First-principles data

Formula & Space group & Case & Functional & Computed band gap [eV] & measured \\
\hline
rhombohedral Be$_{2}$Mg$_{3}$Se$_{2}$Te$_{3}$ & R3m & - & HSE06 & 2.26 & - \\
rhombohedral Co$_{3}$Ge$_{2}$S$_{2}$ & R$\bar{3}$m & +2.25% shear, axes [0001] and [1$\bar{1}$00] & LDA & 0.00 & - \\
monoclinic HgInPb & C2/m & - & HSE06 & 0.00 & - \\
hexagonal Hf$_{2}$Zr$_{2}$Al$_{3}$ & P6/mmm & biaxially strained by +1% in the (0001) plane & PBEsol & 0.00 & - \\
C2H9N4Te4P & Cc & - & HSE06+D3(BJ) & 1.67 & - \\
tetragonal CaCu$_{6}$Si$_{2}$ & P4/mmm & - & HSE06 & 0.00 & - \\
B20 CoGe & P213 & -3.6% biaxial strain in the (001) plane, other dimensions held & sX-LDA & 0.00 & unstrained CoGe (P213): band gap = 0 eV (metallic, no gap) \\
Ge7C & Pmm2 & - & MS2 & 0.00 & - \\